Crystal	Space group	System	measured	Theory	Remark	Result
Al3PAs2	P3m1, trigonal	-	-	MS2	-	electron band mass 0.33 m₀
Nb2Ta2HfC5	R3m, rhombohedral	-	-	SevenNet-0 (machine-learned potential)	-	bulk modulus B 292 GPa
Al2GaB3N6	Cm, monoclinic	+1.5% uniaxial strain along [100]	-	SevenNet-0+D3(BJ) (machine-learned potential)	-	energy relative to the unstrained structure 2.030 meV atom⁻¹; stress along the uniaxial loading direction (positive for tension) 5.166 GPa
GeSc2TiO6	R3	-	-	DFT (PBEsol)	-	calculated direct gap E_g,dir 1.732 eV
Mo3WS7Te	P3m1, trigonal	+2% biaxial strain in the (0001) plane, other dimensions held	-	HSE06@PBE	-	calculated direct gap E_g,dir 1.471 eV
Mg2PtZn	P4/mmm	-	-	SevenNet-l3i5 (machine-learned potential)	doubtful: it relaxed to a cell whose proportions differ from the given one's by over 8%	arithmetic mean of the Voigt and Reuss shear moduli 13.80 GPa; Hill-averaged Young's modulus 39.28 GPa; C11 100.4 GPa; C12 98.08 GPa; C13 79.39 GPa; C33 81.71 GPa
cubic SrZrO3	Pm-3m	-	SrZrO3 (Pnma): volume 13.79 Å³/atom (diffraction)	DFT (PBEsol)	-	average volume per atom 14.1 A^3/atom
AlW3C2	P6_3/mmc, hexagonal	-	-	DFT (PBEsol)	-	D(E) averaged from about 0.4 eV below to about 0.4 eV above E_F 0.650 states/eV per atom
AlGaIn2O6	P-6m2, hexagonal	at 2 GPa	-	SevenNet-l3i5 (machine-learned potential)	-	lowest optical-branch frequency at the BZ center (negative for an imaginary mode) 86.25 cm⁻¹
ReMo	R-3m, rhombohedral	-	-	DFT (PBE)	-	average volume per atom 15.5 A^3/atom
Bi3SbTe6	R-3m	-	-	PET-OMat-S+D3(BJ) (machine-learned potential)	-	ΔH_f -0.20 eV/atom
MnAgCsO3	Cmcm, orthorhombic	-	-	r2SCAN meta-GGA	-	total magnetic moment per atom 0.50 μB/atom
B2 AlSc	Pm-3m, cubic	+2.4% biaxial strain in the (001) plane	-	DFT (PBEsol)	-	crystallographic density D_x 3.151 g cm⁻³; average nearest-neighbor distance 2.911 angstrom; minimum distance from Al to its nearest neighbors 2.911 angstrom; longest Al bond length in the first coordination shell 2.911 angstrom; strain perpendicular to the (001) plane -3.132 %
TiZrPbSrO6	P4mm, tetragonal	-	-	DFT (PBEsol)	doubtful	electron band mass 0.75 m₀
GeSi2	P-3m1, trigonal	+3.6% biaxial strain in the (0001) plane	-	PBE0	-	calculated direct gap E_g,dir 1.744 eV
Cr	Im-3m, cubic	-	shear modulus 115 GPa (bcc, polycrystal), Young's modulus 279 GPa (bcc), C11 350 GPa (single crystal, 300 K), C12 67.8 GPa (bcc, single crystal, 298 K)	DFT (PBE)	-	D(E) averaged from about 0.2 eV below to about 0.2 eV above E_F 0.705 states/eV per atom; Fermi velocity averaged over the Fermi surface 5.142 10⁵ m/s; arithmetic mean of the Voigt and Reuss shear moduli 126.3 GPa; Hill-averaged Young's modulus 326.1 GPa; C11 490.9 GPa; C12 144.8 GPa
GeSb	Fm-3m, cubic	+3% biaxial strain in the (001) plane	-	RPBE+SOC	-	DOS at the Fermi level 0.560 states/eV per atom; Fermi velocity averaged over the Fermi surface 12.94 10⁵ m/s
ordered W0.5Mo0.5Te2	P-3m1, trigonal	+1.5% biaxial strain in the (0001) plane	-	rev-vdW-DF2	-	mean biaxial stress (tension positive) 2.165 GPa
ScGe2TaO6	P4/mmm, tetragonal	-	-	SevenNet-l3i5 (machine-learned potential)	-	average volume per atom 13.0 A^3/atom
Al3As2Sb	Cm, monoclinic	-	-	DFT (PBE)	-	electron band mass 0.10 m₀
ordered Ge0.3125Si0.6875	Pm, monoclinic	+2% biaxial strain in the (010) plane	-	Tersoff (force field)	-	energy relative to the unstrained structure 9.431 meV atom⁻¹; mean biaxial stress (tension positive) 3.519 GPa
wurtzite ZnTe	-	-	ZnTe (F-43m): bulk modulus 50.9 GPa	DFT (PBEsol)	-	bulk modulus B 50 GPa
ordered Hg0.5Zn0.5Te	R3m, rhombohedral	+2% biaxial strain in the (0001) plane	-	Stillinger-Weber (force field)	without LO-TO splitting	highest optical phonon frequency at Γ 261 cm⁻¹
NbTa2N3	P-6m2, hexagonal	-0.8% uniaxial strain along [1-100]	-	DFT (PBE)	-	average volume per atom 10.9 A^3/atom